Computed values

Al4NiRh3 in Im-3m by PBEsol → volume 12.9 Å³/atom
CHfTi in Cmmm by PBEsol → volume 14.4 Å³/atom
strontium boride in Pm-3m by r2SCAN → volume 10.5 Å³/atom
cristobalite-type boron orthophosphate in I-4, at 4 gigapascals by rVV10 → volume 10.0 Å³/atom [experiment: BPO4 (I-4) at ambient pressure: volume 10.38 Å³/atom (diffraction)]
B2 CuPd in Pm-3m, (001) in-plane biaxial strain of +2.4% by PBEsol → volume 13.1 Å³/atom [experiment: unstrained CuPd (Pm-3m): volume 13.34 Å³/atom (diffraction)]
C15 Zn2Zr in Fd-3m by PBEsol → volume 16.1 Å³/atom [experiment: volume 16.86 Å³/atom (diffraction)]
ZnO in F-43m by LDA → volume 11.3 Å³/atom [experiment: ZnO (P63mc): volume 11.90 Å³/atom (293 K, diffraction)]
C54-titanium disilicide, (001) in-plane biaxial strain of +1% by r2SCAN → volume 14.2 Å³/atom [experiment: unstrained TiSi2 (Fddd): volume 14.14 Å³/atom (diffraction)]